First-principles data

[PBEsol+SOC] SnCdS2 (C2) (remark: doubtful: it includes the strain energy of another functional's geometry): formation energy = -0.47 eV per atom
[HSE06] NiAuCu2 (#160): calculated band gap = 0.00 eV
[r2SCAN] Rb2Na2HgP2 (#166): volume = 33.3 Å³ per atom
[r2SCAN] Sr3TaVO8 (#160): lowest optical phonon at the zone centre (negative if imaginary) = -132.6 cm⁻¹, mean electronic relative permittivity = 3.457, long-wavelength refractive index (mean over directions) = 1.859, birefringence (extraordinary less ordinary index) = 0.027
[HSE06] NiZnSi (#47): density of states within about 0.2 eV of the Fermi level = 0.300 states/eV per atom, mean Fermi velocity = 8.391 10⁵ m/s
[rev-vdW-DF2] GaAl3P2Sb2 (#115), +2% uniaxial strain along [001]: volume = 25.2 Å³ per atom
[HSE06] Fe4Al3Ge (#123) (remark: doubtful: it relaxed to a cell whose proportions differ from the given one's by over 8%): calculated band gap = 0.00 eV
[optB86b-vdW] Sn5SiO12 (#8) (remark: doubtful: it includes the strain energy of another functional's geometry): energy of mixing from SiO2 and SnO2 in the Ibam structure = 49.78 meV/atom
[PET-MAD-S 1.6 (machine-learned potential)] ordered CaS0.5Se0.5 (#160): mean lattice thermal conductivity at 300 K = 5.938 W/(m K), lattice thermal conductivity across the c axis at 300 K = 6.277 W/(m K), lattice thermal conductivity along the c axis at 300 K = 5.259 W/(m K), mean lattice thermal conductivity at 300 K with a single isotope of each element = 6.189 W/(m K)
[PBEsol] Ti4N3 (#65): density of states within about 0.2 eV of the Fermi level = 0.500 states/eV per atom, shear modulus (Hill average) = 129.7 GPa, Young's modulus (Hill average) = 329.9 GPa, Poisson's ratio (Hill average) = 0.272, longitudinal speed of sound in a polycrystal = 8.867 km/s, transverse speed of sound in a polycrystal = 4.963 km/s
[r2SCAN+rVV10] InPd (#194): density of states within about 0.2 eV of the Fermi level = 0.330 states/eV per atom, mean Fermi velocity = 9.836 10⁵ m/s
[SOGGA] Sc2PbTiO6 (#146), +2.4% biaxial strain in the (0001) plane: calculated band gap = 2.37 eV
[r2SCAN] Ca2Hf3O8 (#12), +1.5% shear strain between [100] and [010]: energy relative to the unstrained cell = 0.337 meV/atom, shear stress = 0.511 GPa
[PBEsol] Cu5ZnAl2 (#65): lowest optical phonon at the zone centre (negative if imaginary) = 61.55 cm⁻¹
[HSE06+D3] alpha-krypton(II) fluoride (#139), at 8 GPa: volume = 14.6 Å³ per atom
[HSE06+D3] PtSe2O8 (#12): highest zone-centre vibration of the computed cell = 1034 cm⁻¹
[PET-MAD-S 1.6 (machine-learned potential)] Mg2HgZnTe4 (#115): lowest optical phonon at the zone centre (negative if imaginary) = 29.02 cm⁻¹, mean lattice thermal conductivity at 300 K = 2.615 W/(m K), lattice thermal conductivity across the c axis at 300 K = 3.173 W/(m K), lattice thermal conductivity along the c axis at 300 K = 1.499 W/(m K), mean lattice thermal conductivity at 300 K with a single isotope of each element = 2.685 W/(m K)
[r2SCAN] BaMg2Pb3S6 (#12) (remark: without LO-TO splitting): highest zone-center phonon = 279 cm⁻¹
[HSE06] BaZrAsPO8 (#8): calculated smallest direct gap = 5.974 eV
[HSE06] RbSnInBr2Cl4 (C2): calculated band gap = 3.46 eV
[MACE-MPA-0 (machine-learned potential)] YInSbAsO8 (I-4m2) (remark: without LO-TO splitting): highest zone-center phonon = 849 cm⁻¹
[PBEsol+U] TbSBr (#129): volume = 22.7 Å³ per atom
[r2SCAN+SOC] chalcopyrite silver aluminium telluride, -1.6% uniaxial strain along [110]: volume = 30.6 Å³ per atom; vs expt.: unstrained AgAlTe2 (I-42d): volume = 29.31 Å³/atom (diffraction)
[r2SCAN] NaRa2O6Br (#225): density = 7.404 g/cm³, mean distance to the nearest neighbour = 2.095 Å, lattice constant a = 8.358 Å, mean distance from the Br site to its 6 nearest neighbours = 1.806 Å